Computed values

| Compound | Space group | Case | Method | Remark | Result | experiment |
|---|---|---|---|---|---|---|
| Zn2RuLa4 | C2/m, #12 | - | r²SCAN+rVV10 | - | density of states within about 0.2 eV of the Fermi energy 0.829 states/eV per atom | - |
| BiIrP | P21/c, #14 | (010) surface, 9.4 Å slab | HSE12s | - | computed energy gap 0.00 eV | - |
| CoCrTi2 | Fm-3m, #225 | (110) surface, 4.2 Å slab | PBEsol+DMFT | - | maximum long-time d-shell magnetic moment in the paramagnetic phase 2.509 μ_B; maximum equal-time d-shell moment 3.044 μ_B | - |
| Zr3Co2In3 | P31m | neutral In interstitial, 24-atom cell, from the pure elements | DFT-r2SCAN | - | formation energy E_f 2.75 eV | - |
| Pt4Th3 | R-3, #148 | iridium substitutional on platinum (Ir_Pt) (site 3 of 3), doped with 12.5% iridium | DFT-r2SCAN | - | a-axis length 13.77 Å; unit-cell parameter c 5.784 Å; average of the 10 shortest interatomic distances from the doping site 3.070 Å; change in average atomic volume -0.565 % | - |
| RhIn5 | I4/mcm | neutral In vacancy (9-fold site), 24-atom cell, In-rich | DFT-r2SCAN | doubtful | formation energy E_f 0.33 eV | - |
| Zn2KRbP2 | P-3m1, #164 | - | DFT-PBEsol | - | Debye temperature from elastic constants 318.9 K | - |
| In3Au6Bi2Sb | Cm | - | DFT-PBEsol | doubtful | density of states within about 0.4 eV of the Fermi energy 0.368 states/eV per atom | - |
| Ni2Zr3Si4 | C2/m, #12 | - | DFT-PBEsol | without LO-TO splitting | ω_max(Γ) 455 cm^-1 | - |
| VHf2S4Te2 | C2/m, #12 | - | BEEF-vdW | - | spin polarization ratio near the Fermi energy 75.89 %; maximum site-projected spin moment 1.526 μ_B | - |
| In5NiRh4 | P4/mmm, #123 | - | DFT-PBEsol | - | density of states within about 0.2 eV of the Fermi energy 0.441 states/eV per atom; isotropic shear modulus μ (Hill approximation) 55.65 GPa; VRH-averaged elastic modulus E 150.2 GPa; elastic constant C11 225.1 GPa; elastic constant C12 122.2 GPa; elastic constant C13 153.2 GPa | - |
| MgZrTa2O8 | P2 | neutral Ta vacancy (site 1 of 2), 24-atom cell, from the pure elements | MACE-MPA-0 (machine-learned potential) | - | formation energy E_f 17.46 eV | - |
| In3Sc2 | P4/m, #83 | neutral indium vacancy (V_In) (next to 8 In and 4 Sc), simulation box of 30 atoms | DFT-r2SCAN | - | avg. 1NN radial relaxation around the defect (+ outward, − inward) -0.046 Å; largest displacement magnitude among host-lattice atoms 0.066 Å | - |
| CoMo3 | Pm-3n, #223 | - | DFT-r2SCAN | - | ρ 9.919 g cm⁻³; mean distance to the closest neighbouring atom 2.511 Å; a-axis length 4.879 Å; average distance from Co to its 12 nearest neighbors 2.727 Å | - |
| Al4GaPSb4 | Cm, #8 | neutral aluminum-on-antimony antisite (Al_Sb) (next to 3 Al and 1 Ga), simulation box of 30 atoms | DFT-PBEsol | - | avg. 1NN radial relaxation around the defect (+ outward, − inward) -0.083 Å; largest displacement magnitude among host-lattice atoms 0.162 Å | - |
| BiSnAu2In | C2/m, #12 | (010) surface, 6.7 Å slab | DFT (LDA) | - | work function φ 4.44 eV | - |
| GaPd2Ca2 | C2/c, #15 | (100) surface, 19.1 Å slab | DFT-r2SCAN | - | mean distance to the closest neighbouring atom 2.704 Å; film thickness t from the outermost nuclear positions 17.54 Å; minimum atomic pair distance r_min 2.485 Å | - |
| BiGaSr | Pnma, #62 | neutral gallium-on-bismuth antisite (Ga_Bi), simulation box of 24 atoms | DFT-HSE06 | - | density of states within about 0.4 eV of the Fermi energy 0.211 states/eV per atom | - |
| Sr4Pd5Zn3 | P-6m2 | Au substituting for Pd (site 2 of 4), 1 in 15 | DFT-PBEsol | - | density of states within about 0.4 eV of the Fermi energy 0.409 states/eV per atom | - |
| PdSmKO3 | C2/m, #12 | - | HLE17 | - | maximum site-projected spin moment 5.190 μ_B | - |
| SnCdK2S4 | I-42m, #121 | (001) surface, 16.8 Å slab | optB88-vdW | - | conduction band minimum below the vacuum level 5.65 eV | - |
| Ga5P2Sb3 | Imm2 | (100) surface, 8.3 Å film | DFT-PBEsol | - | computed lowest direct band-gap energy E_dir 0.788 eV | GaP0.40Sb0.60 (alloy, zinc blende, F-43m): band gap = 1.04 eV (film, 300 K, spectroscopic ellipsometry) |
| U2N2Te | I4/mmm, #139 | (101) surface, 11.0 Å slab | BLYP | - | density of states within about 0.2 eV of the Fermi energy 1.382 states/eV per atom; spin polarization ratio near the Fermi energy 99.43 %; maximum site-projected spin moment 1.980 μ_B | - |
| Al2CrNb3C2 | P3m1, #156 | neutral aluminum-on-niobium antisite (Al_Nb) (site 3 of 3), simulation box of 32 atoms | DFT-r2SCAN | - | density of states within about 0.4 eV of the Fermi energy 0.431 states/eV per atom | - |
| ordered NaCl0.8Br0.2 | C2/m, #12 | (110) surface, 11.4 Å slab | DFT-HSE06 | - | ionisation energy 7.28 eV | - |
| Zn3AuCa | Cmcm, #63 | (110) surface, 10.2 Å slab | DFT-HSE06 | doubtful: it includes the strain energy of another functional's geometry | surface energy σ 0.73 J/m^2 | - |
| TiSr2O3F2 | P4/nmm, #129 | - | DFT-PBEsol | - | minimum optical phonon frequency ω_min at the Γ point (imaginary modes negative) 51.11 cm^-1 | - |
| Bi2UO6 | P-3m1, #164 | (11-20) surface, 5.8 Å slab | PBEsol+U | - | surface energy σ 0.49 J/m^2 | - |
| h-Al2Ti | - | ruthenium substitutional on aluminum (Ru_Al) (site 1 of 3), doped with 4.17% ruthenium | DFT-r2SCAN | - | a-axis length 3.912 Å; unit-cell parameter b 12.03 Å; unit-cell parameter c 3.984 Å; average of the 12 shortest interatomic distances from the doping site 2.753 Å; change in average atomic volume -0.583 % | - |
| LaMg8Sb6 | R-3, #148 | - | DFT-r2SCAN | - | a-axis length 8.088 Å; unit-cell parameter c 21.91 Å | - |
| Fe3B4 | Immm, #71 | - | DFT-PBEsol | - | minimum optical phonon frequency ω_min at the Γ point (imaginary modes negative) 147.8 cm^-1 | - |
| FeTlBr3 | Pnma, #62 | (010) surface, 3.8 Å slab | DFT-r2SCAN | - | surface energy σ 0.09 J/m^2 | - |